Ti2Mo2Ru (space group I4/mmm), +1.2% uniaxial strain along [100] | MACE-MPA-0 (machine-learned potential) | volume: 15.6 Å³ per atom
CO2 (space group P42/mnm), at 4 GPa | SevenNet-0+D3(BJ) (machine-learned potential) | volume: 11.2 Å³ per atom [experimental value: CO2 (Pa-3) at ambient pressure: volume 14.82 Å³/atom (150 K, diffraction)]
α-MgH2 (space group P42/mnm) | MACE-MPA-0 (machine-learned potential) | volume: 10.1 Å³ per atom [experimental value: volume 10.27 Å³/atom (diffraction)]
LaMn2 (space group Fd-3m) | HISS (remark: not the ground state; doubtful) | volume: 26.9 Å³ per atom
HfRh5 (space group Cmmm), -1% biaxial strain in the (001) plane | HSE12s | volume: 14.2 Å³ per atom
Ag2Zn3Al3 (space group R32) | HSE | volume: 16.3 Å³ per atom
CdHg3S2Te2 (space group R3m), -2% uniaxial strain along [1-100] | GGA-PBEsol | volume: 29.6 Å³ per atom
Sr4PdAg3 (space group R-3m) | r2SCAN+rVV10 | volume: 27.8 Å³ per atom
CaCdNb4O12 (space group C2/m) | PET-OMAD-S (machine-learned potential) | volume: 12.9 Å³ per atom
Nb2Pt7 (space group C2/m) | PET-OMat-S (machine-learned potential) | volume: 16.6 Å³ per atom
V4IrNi3 (space group R-3m), at 1.5 GPa | r²SCAN (remark: doubtful) | volume: 12.5 Å³ per atom
LiCu4In (space group F-43m) | PET-OMat-S (machine-learned potential) | volume: 14.3 Å³ per atom
Ru3CuAl6 (space group P3m1) | GGA-PBEsol | volume: 15.2 Å³ per atom
Ba2WCuO6 (space group I4/mmm), +2% biaxial strain in the (001) plane | r²SCAN | volume: 13.7 Å³ per atom [experimental value: unstrained Ba2WCuO6 (I4/m): volume 13.37 Å³/atom (diffraction)]
Nb9AsO25 (space group P4/n) | r²SCAN | volume: 13.5 Å³ per atom
Nb2CrMn3Ir6 (space group C2/m) | PET-OMat-S (machine-learned potential) | volume: 14.3 Å³ per atom
Ti2Fe2RhPdAl2 (space group P-4m2) | GGA-PBEsol | volume: 13.1 Å³ per atom
CoPt (space group R-3m), at 9 GPa | MACE-MPA-0 (machine-learned potential) | volume: 13.2 Å³ per atom [experimental value: CoPt (P4/mmm) at ambient pressure: volume 13.34 Å³/atom (diffraction)]
Mg3Y3AgCuZn (space group P-6) | GGA-PBEsol | volume: 21.8 Å³ per atom
TiMnIrRu (space group P4/nmm) | GGA-PBEsol | volume: 13.8 Å³ per atom
Ca2ScBiO6 (space group Fm-3m) | HSEsol | volume: 13.2 Å³ per atom
TiNb2Sn (space group P42/mmc) | HISS | volume: 18.1 Å³ per atom
Te2SeSO8 (space group Cm), -0.5% uniaxial strain along [010] | GGA-PBEsol | volume: 15.0 Å³ per atom
Ba2Ru2AsPF2 (space group Imma) | r²SCAN | volume: 20.0 Å³ per atom